{"formula": "Cu2SSe2Sn", "sg": "No. 36", "xc": "Boltzmann equation in r2SCAN", "remark": "without scattering by electrons", "ratio of the lattice thermal conductivity in r2SCAN at 300 K in the best direction to that in the worst": 1.13, "lattice thermal conductivity in r2SCAN at 300 K in the worst direction [W/(m K)]": 5.21, "mean lattice thermal conductivity at 300 K by the Boltzmann equation in r2SCAN [W/(m K)]": 5.52}
{"formula": "BCuHg2Se4", "sg": "No. 82", "xc": "Boltzmann equation in r2SCAN", "remark": "without scattering by electrons", "ratio of the lattice thermal conductivity in r2SCAN at 300 K in the best direction to that in the worst": 1.16, "lattice thermal conductivity in r2SCAN at 300 K in the worst direction [W/(m K)]": 0.59, "mean lattice thermal conductivity at 300 K by the Boltzmann equation in r2SCAN [W/(m K)]": 0.65}
{"formula": "Cd5HgO6", "sg": "No. 12", "xc": "Boltzmann equation in r2SCAN", "remark": "without scattering by electrons", "ratio of the lattice thermal conductivity in r2SCAN at 300 K in the best direction to that in the worst": 1.07, "lattice thermal conductivity in r2SCAN at 300 K in the worst direction [W/(m K)]": 3.93, "mean lattice thermal conductivity at 300 K by the Boltzmann equation in r2SCAN [W/(m K)]": 4.04}
{"formula": "GdScO3 (gadolinium scandium oxide)", "sg": "No. 62", "xc": "Boltzmann equation in r2SCAN", "remark": "without scattering by spins", "ratio of the lattice thermal conductivity in r2SCAN at 300 K in the best direction to that in the worst": 1.17, "lattice thermal conductivity in r2SCAN at 300 K in the worst direction [W/(m K)]": 3.78, "mean lattice thermal conductivity at 300 K by the Boltzmann equation in r2SCAN [W/(m K)]": 4.11, "measured": "thermal conductivity = 3.5 W/(m K) (350 K, 3-omega)"}
{"formula": "AgO4Se", "sg": "No. 15", "xc": "Boltzmann equation in r2SCAN", "remark": "without scattering by spins", "ratio of the lattice thermal conductivity in r2SCAN at 300 K in the best direction to that in the worst": 3.86, "lattice thermal conductivity in r2SCAN at 300 K in the worst direction [W/(m K)]": 1.16, "mean lattice thermal conductivity at 300 K by the Boltzmann equation in r2SCAN [W/(m K)]": 2.87}
{"formula": "Ti8In4BN3", "sg": "P-3m1", "xc": "Boltzmann equation in r2SCAN", "remark": "without scattering by electrons; metallic, and in good metals electrons carry most of the heat; the lattice part leaves out scattering by electrons, so may be too high", "ratio of the lattice thermal conductivity in r2SCAN at 300 K in the best direction to that in the worst": 2.33, "lattice thermal conductivity in r2SCAN at 300 K in the worst direction [W/(m K)]": 7.54, "mean lattice thermal conductivity at 300 K by the Boltzmann equation in r2SCAN [W/(m K)]": 14.21}
{"formula": "Ca2O3Yb", "sg": "No. 164", "xc": "Boltzmann equation in r2SCAN", "remark": "without scattering by electrons", "ratio of the lattice thermal conductivity in r2SCAN at 300 K in the best direction to that in the worst": 2.35, "lattice thermal conductivity in r2SCAN at 300 K in the worst direction [W/(m K)]": 5.06, "mean lattice thermal conductivity at 300 K by the Boltzmann equation in r2SCAN [W/(m K)]": 9.60}
{"formula": "F6PdSn", "sg": "No. 148", "xc": "Boltzmann equation in r2SCAN", "remark": "without scattering by spins", "ratio of the lattice thermal conductivity in r2SCAN at 300 K in the best direction to that in the worst": 1.41, "lattice thermal conductivity in r2SCAN at 300 K in the worst direction [W/(m K)]": 4.77, "mean lattice thermal conductivity at 300 K by the Boltzmann equation in r2SCAN [W/(m K)]": 5.42}